{"compound": "ordered Cs₀.₇₅Rb₀.₂₅F", "space_group": "No. 65", "system": "+1.5% uniaxial deformation along [100]", "method": "PBE0@PBE", "calculated smallest direct gap [eV]": 7.975}
{"compound": "ZrTaCSi", "space_group": "No. 160", "method": "PBE", "density of states within about 0.2 eV of the Fermi level [states/eV per atom]": 0.640, "mean Fermi velocity [10⁵ m/s]": 4.071}
{"compound": "AgIn₃", "space_group": "No. 71", "method": "MACE-MPA-0 (machine-learned potential)", "remark": "doubtful: it relaxed to a cell whose proportions differ from the given one's by over 8%", "energy of formation [eV per atom]": 0.03}
{"compound": "ordered Sn₀.₂₅Si₀.₂₅Ge₀.₅", "space_group": "No. 156", "system": "under biaxial strain of +1% in the (0001) plane", "method": "LDA", "strain normal to the (0001) plane [%]": -0.376}
{"compound": "AlTa₂IrCo₈", "space_group": "No. 8", "method": "PBE", "density [g/cm³]": 11.82, "mean distance to the nearest neighbour [Å]": 2.532, "lattice constant a [Å]": 8.964, "lattice constant b [Å]": 5.222, "lattice constant c [Å]": 6.317, "β of the conventional cell [°]": 90.43}
{"compound": "rutile MnO₂", "system": "+1% uniaxial deformation along [001]", "method": "revPBE", "calculated band gap [eV]": 0.00, "measured": "unstrained MnO2 (pyrolusite, P42/mnm): band gap = 0.25 eV"}
{"compound": "SnGe₂SiO₈", "space_group": "No. 47", "system": "under biaxial strain of -0.75% in the (001) plane", "method": "PBE", "longest distance from O to its first shell of neighbours [Å]": 1.976, "strain normal to the (001) plane [%]": 0.179}
{"compound": "Nb", "space_group": "Im-3m", "system": "-0.75% biaxial strain in the (001) plane", "method": "PBE", "density of states within about 0.2 eV of the Fermi level [states/eV per atom]": 1.524, "mean Fermi velocity [10⁵ m/s]": 5.564, "energy relative to the unstrained cell [meV/atom]": 1.630, "mean in-plane stress, positive in tension [GPa]": -1.818}
{"compound": "Zr₃SiO₈", "space_group": "No. 47", "method": "r2SCAN", "density [g/cm³]": 5.795, "mean distance to the nearest neighbour [Å]": 2.050, "lattice constant a [Å]": 3.642, "lattice constant b [Å]": 4.970, "lattice constant c [Å]": 6.805, "mean distance from the Si site to its 8 nearest neighbours [Å]": 2.037}
{"compound": "CsCl-type CuZr", "system": "-0.8% uniaxial deformation along [110]", "method": "PBEsol", "remark": "doubtful", "uniaxial stress, positive in tension [GPa]": -0.613}
{"compound": "LiInHf₂O₆", "space_group": "No. 146", "method": "SevenNet-0 (machine-learned potential)", "bulk modulus [GPa]": 107}
{"compound": "Zn₂SiO₄", "space_group": "No. 55", "method": "PBEsol", "static permittivity": 16.3, "measured": "Zn2SiO4 (willemite, R-3): static permittivity = 6.6 (ceramic, at microwave frequency)"}
{"compound": "ordered GaSe₀.₅S₀.₅", "space_group": "No. 160", "method": "PBE+D3(BJ)", "hole mass (harmonic mean over directions) [m_e]": 0.310}
{"compound": "ε-TiH₂", "system": "under biaxial strain of -0.8% in the (001) plane", "method": "vdW-DF2", "density of states within about 0.2 eV of the Fermi level [states/eV per atom]": 0.630, "mean Fermi velocity [10⁵ m/s]": 1.840, "energy relative to the unstrained cell [meV/atom]": 0.570, "mean in-plane stress, positive in tension [GPa]": -0.247}
{"compound": "Hg₂Zn₄Se₅Te", "space_group": "No. 156", "method": "r2SCAN", "lattice constant a [Å]": 4.151, "lattice constant c [Å]": 20.79, "density [g/cm³]": 6.345, "mean distance to the nearest neighbour [Å]": 2.516}
{"compound": "Ag₂I₃", "space_group": "No. 167", "system": "pressurized to 3 GPa", "method": "r2SCAN", "lattice constant a [Å]": 7.210, "lattice constant c [Å]": 19.91, "density [g/cm³]": 6.630, "mean distance to the nearest neighbour [Å]": 2.909, "shortest distance from Ag to its first shell of neighbours [Å]": 2.909, "longest distance from Ag to its first shell of neighbours [Å]": 2.934}
{"compound": "TaHfCN", "space_group": "No. 160", "method": "WC", "remark": "doubtful: it includes the strain energy of another functional's geometry", "energy of formation [eV per atom]": -1.24}
{"compound": "Ga4AsSb3", "space_group": "Cm", "method": "LDA", "remark": "doubtful: it includes the strain energy of another functional's geometry", "energy of formation [eV per atom]": -0.15}
{"compound": "Ag₂CO₃", "space_group": "No. 12", "method": "PBEsol", "mean distance from the Ag site to its first shell of neighbours [Å]": 2.841}
{"compound": "gray antimony (Sb)", "system": "pressurized to 3 GPa", "method": "PBEsol", "volume [Å³ per atom]": 28.1, "measured": "Sb (R-3m) at ambient pressure: volume = 30.14 Å³/atom (diffraction)"}
{"compound": "dhcp Pd", "method": "GFN1-xTB (tight binding)", "volume [Å³ per atom]": 15.9, "measured": "Pd (Fm-3m): volume = 14.75 Å³/atom (diffraction)"}
{"compound": "In₂Te₃", "system": "2D form", "method": "PBEsol", "work function [eV]": 5.35}
{"compound": "Ta₂VC₃", "space_group": "No. 71", "system": "under biaxial strain of -1.2% in the (001) plane", "method": "r2SCAN", "density of states within about 0.2 eV of the Fermi level [states/eV per atom]": 0.410, "energy relative to the unstrained cell [meV/atom]": 6.667, "mean in-plane stress, positive in tension [GPa]": -8.566}
{"compound": "Ga3AlN4", "space_group": "Pm", "system": "at 16 GPa", "method": "GW (G₀W₀@PBE)", "calculated band gap [eV]": 4.32, "measured": "Al0.25Ga0.75N (alloy): optical gap = 4.2 eV (film, nanostructure, 10 K, approximate absorption edge, waveguide layer in GaN quantum dot heterostructure, photoluminescence excitation)"}
{"compound": "CoAu₃AgCd₃", "space_group": "No. 99", "system": "-2.4% uniaxial deformation along [001]", "method": "PBEsol", "net moment [μB per atom]": 0.18}
{"compound": "CuAu-I ordered In₀.₅Ga₀.₅As", "space_group": "No. 115", "method": "PBEsol", "remark": "doubtful", "shear modulus (Hill average) [GPa]": 30.21, "Young's modulus (Hill average) [GPa]": 77.88, "elastic constant C11 [GPa]": 102.5, "elastic constant C12 [GPa]": 34.21, "elastic constant C13 [GPa]": 46.90, "elastic constant C33 [GPa]": 92.86}
{"compound": "ordered Ge₀.₇₅Si₀.₂₅", "space_group": "No. 160", "system": "under biaxial strain of -2.4% in the (11-20) plane", "method": "Tersoff (force field)", "remark": "without LO-TO splitting", "top optical phonon [cm⁻¹]": 455}
{"compound": "ZrO₂", "space_group": "No. 137", "system": "under biaxial strain of +3.6% in the (001) plane", "method": "GLLB-SC", "calculated band gap [eV]": 6.28, "measured": "unstrained ZrO2 (tetragonal, P42/nmc): band gap = 5.8 eV"}
{"compound": "HfMo₂N₃", "space_group": "No. 12", "system": "under uniaxial strain of +1.6% in the [010] direction, other dimensions fixed", "method": "r2SCAN", "density of states within about 0.4 eV of the Fermi level [states/eV per atom]": 0.346, "energy relative to the unstrained cell [meV/atom]": 4.166, "uniaxial stress, positive in tension [GPa]": 7.744}
{"compound": "zinc-blende ZnO", "method": "AM05", "calculated band gap [eV]": 0.63, "measured": "band gap = 3.27 eV (zinc blende)"}
{"compound": "InS", "space_group": "No. 194", "method": "MACE-MPA-0+D3(BJ) (machine-learned potential)", "remark": "without LO-TO splitting", "top optical phonon [cm⁻¹]": 303, "measured": "InS (Pnnm): highest zone-centre phonon = 317.6 cm⁻¹ (single crystal, 300 K, Raman scattering)"}
{"compound": "WMo₃S₄Se₄", "space_group": "No. 156", "system": "under biaxial strain of -1% in the (0001) plane", "method": "r2SCAN+D3(BJ)", "lattice constant a [Å]": 3.202, "lattice constant c [Å]": 25.45, "density [g/cm³]": 6.729, "mean distance to the nearest neighbour [Å]": 2.449, "shortest distance from Mo to its first shell of neighbours [Å]": 2.400, "longest distance from Mo to its first shell of neighbours [Å]": 2.514}